Computed values

## Sb2Se2Te [R3m], ε_[1-100] = +2.4%, uniaxial
LDA results
volume: 27 Å³/atom
expt.: unstrained Sb2Se2Te (R3m): volume 28.79 Å³/atom (diffraction)

## BaLaCuO4 (barium lanthanum copper oxide) [I4mm], (001) biaxial strain, ε = +3%
MACE-MPA-0 (machine-learned potential) results
volume: 15 Å³/atom

## ZnPtSb (zinc platinum antimonide) [F-43m]
HSE06 results
volume: 20 Å³/atom

## In4GaAsSb4 [R3m], at 6 GPa
PBEsol results
volume: 29 Å³/atom

## YRuIr intermetallic [Imma], (001) biaxial strain, ε = +1.5%
PBEsol results
volume: 18 Å³/atom

## Ti [Im-3m]
HSE06 results
volume: 17 Å³/atom
expt.: volume 17.68 Å³/atom (298 K, diffraction)

## Ba2CuTeO6 [I4/mmm]
HSEsol results
volume: 13 Å³/atom
expt.: Ba2CuTeO6 (I4/m): volume 13.50 Å³/atom (diffraction)

## 2H delafossite AgAlO2, ε_[0001] = +2%, uniaxial
LDA results
volume: 11 Å³/atom
expt.: unstrained AgAlO2 (P63/mmc): volume 11.09 Å³/atom (diffraction)

## ScZrBi intermetallic [I4/mmm]
PET-OMAD-S (machine-learned potential) results
volume: 23 Å³/atom

## BaAuSn2Ge (barium gold tin germanide) [I4mm]
r2SCAN results
volume: 26 Å³/atom

## YPt2Pd intermetallic [P4/mmm]
HISS results
volume: 17 Å³/atom

## La2NbAsO8 [I-4m2], +1% biaxial strain in the (100) plane
r2SCAN results
volume: 16 Å³/atom

## LaInSe2 [R-3m]
r2SCAN results
volume: 32 Å³/atom

## PbSn3Se4 (lead tin selenide) [Cmmm]
LDA results
volume: 26 Å³/atom

## Mg2CdZn3Te6 (magnesium cadmium zinc telluride) [P3m1]
r2SCAN results
volume: 31 Å³/atom

## Sc3GaN (scandium gallium nitride) [Pm-3m]
r2SCAN results
volume: 17 Å³/atom